Calculated properties

TaIr$_{3}$ (Pm$\bar{3}$m), keeping the HfIr$_{3}$ lattice; DFT-LDA; density of states N(E) averaged over approximately E$_{F}$ ± 0.2 eV: 0.371 states/eV per atom; average Fermi velocity: 6.127 10⁵ m/s
Sb2Se2Te (R-3m), +3% biaxial strain in the (0001) plane; MACE-MPA-0+D3(BJ) (machine-learned potential); volume per atom: 28.5 Å³ per atom; vs observed: unstrained Sb2Se2Te (R3m): volume 28.79 Å³/atom (diffraction)
Cu$_{2}$ScAlO$_{4}$ (C2/m), keeping the Cu$_{2}$InAlO$_{4}$ lattice; PBE+U; effective mass of electrons: 0.56 m0
Ta$_{3}$Ge$_{2}$Si$_{4}$ (Fmm2); MACE-MPA-0 (machine-learned potential); bulk modulus B$_{0}$: 164 GPa
MgZnW$_{2}$O$_{8}$ (P2), under uniaxial strain of +1% in the [001] direction, other dimensions fixed; DFT (PBE); calculated smallest valence-to-conduction band gap at the same k-point: 3.168 eV
Hf$_{4}$Se$_{3}$S$_{5}$ (Cm), Cm site ordering, fraction of unlike pairs = 50%; HSE06 hybrid DFT (remark: doubtful: it includes the strain energy of another functional's geometry); relative energy taking the Cm atomic ordering with 58% unlike-species pairs as zero: -1.530 meV atom⁻¹
HfVS2Se2, sheet; DFT (PBEsol); formation enthalpy: -1.06 eV atom⁻¹
EuReC$_{2}$ (Cmcm); PBE+U; magnetization M: 1.75 Bohr magnetons per atom
3C-SiC (F-43m), +2% biaxial strain in the (001) plane; DFT (PBEsol); volume per atom: 10.6 Å³ per atom; vs observed: unstrained SiC (F-43m): volume 10.35 Å³/atom (diffraction)
rock-salt VC (Fm-3m), +2% biaxial strain in the (001) plane, other dimensions held; SCAN; density of states N(E) averaged over approximately E$_{F}$ ± 0.2 eV: 0.574 states/eV per atom; average Fermi velocity: 4.672 10⁵ m/s; strain energy per atom: 18.46 meV atom⁻¹; ⟨σ$_{∥}$⟩ (tension positive): 14.94 GPa
L12 AuCu$_{3}$, +2% axial strain in the [001] direction; DFT (PBEsol); density of states N(E) averaged over approximately E$_{F}$ ± 0.2 eV: 0.295 states/eV per atom; average Fermi velocity: 8.351 10⁵ m/s; strain energy per atom: 1.079 meV atom⁻¹; σ$_{uniaxial}$ (tensile > 0): 1.941 GPa
CaHgCl$_{4}$, 2D form; DFT (PBEsol); average nearest-neighbor distance ⟨d$_{NN}$⟩: 2.693 angstrom; z$_{max}$ − z$_{min}$ of the atomic positions: 2.923 angstrom; a-axis length: 3.978 angstrom; lattice parameter b: 6.793 angstrom; Hg-site bond length averaged over the 6 nearest neighbours: 2.687 angstrom
Ni$_{3}$Cu$_{3}$Sn$_{2}$ (Pmm2), +1.5% [010]/[001] shear strain; r²SCAN+rVV10; density of states N(E) averaged over approximately E$_{F}$ ± 0.2 eV: 0.515 states/eV per atom
InGaS$_{2}$ (P$\bar{3}$m1); PBE+D3(BJ); frequency of the lowest Γ-point optical mode (negative values denote imaginary frequencies): 21.72 cm-1
WMo3S8 (P-6m2), on the lattice of WMo3Se8; rev-vdW-DF2; harmonic average of the effective mass of holes over crystal directions: 0.848 m0
TiCoPtAl (Pmmm); EAM (force field) (remark: doubtful: it relaxed to a cell whose proportions differ from the given one's by over 8%); volume per atom: 14.7 Å³ per atom